PBEsol run on α-LiAlSi2O6, (001) surface, 4.9 Å thick film finished: electron affinity = 3.50 eV
r2SCAN run on VSnS4 (space group P2_1/c, no. 14), (001) surface, 6.2 Å thick film finished: electron affinity = 4.71 eV
rVV10 run on antimony phosphide (SbP) (space group R3m, no. 160), two-dimensional crystal, layer number N = 1 (remark: doubtful) finished: electron affinity = 3.59 eV
HSE06 run on WSi2O6 (space group C2/c, no. 15), (001) surface, 4.8 Å thick film finished: electron affinity = 5.00 eV
TASK run on lithium hexahydridoplatinate(IV) (Li2PtH6) (space group Fm-3m, no. 225), (111) surface, 15.3 Å thick film finished: electron affinity = 2.29 eV
SCAN+rVV10 run on magnesium cyanamide (MgCN2) (space group P6_3/mmc, no. 194), (11-20) surface, 4.9 Å thick film finished: electron affinity = 1.98 eV
PBEsol run on CdZn2Se3 (space group P3m1, no. 156), (11-20) surface, 8.2 Å thick film finished: electron affinity = 4.06 eV
PBEsol run on RbICl (space group P-1, no. 2), (100) surface, 9.1 Å thick film finished: electron affinity = 3.38 eV
PBEsol run on wurtzite cadmium selenide (space group P6_3mc, no. 186), (10-10) surface, 7.5 Å thick film finished: electron affinity = 4.38 eV [experiment: CdSe (P63mc): electron affinity 4.87 eV (photoemission ionisation energy minus band gap)]
HISS+SOC run on scandium aluminate (ScAlO3), thin (010)-oriented layer, ≈8-Å-thick layer with the outermost Sc substituted by In, indices in the ordered crystal's lattice basis finished: electron affinity = 3.32 eV
r2SCAN run on InGa3Se4, sheet (remark: doubtful) finished: electron affinity = 3.95 eV
vdW-DF2 run on In4Se3S (space group P2/m), sheet, 1 layer (remark: doubtful) finished: electron affinity = 4.93 eV
HSE06 run on SnAt2 (space group P6_3mc, no. 186), two-dimensional crystal, layer number N = 1 finished: electron affinity = 3.70 eV
PBEsol run on Pb2SnS2Te (space group P-3m1, no. 164), (10-10) surface, 7.4 Å thick film finished: electron affinity = 3.92 eV
HISS run on Cs2CaClI3 (space group Immm, no. 71), (010) surface, 12.1 Å thick film finished: electron affinity = 1.40 eV
HSE06 run on BeZn3Se4 (space group I-42m), (100) surface, 13.8 Å film finished: electron affinity = 4.70 eV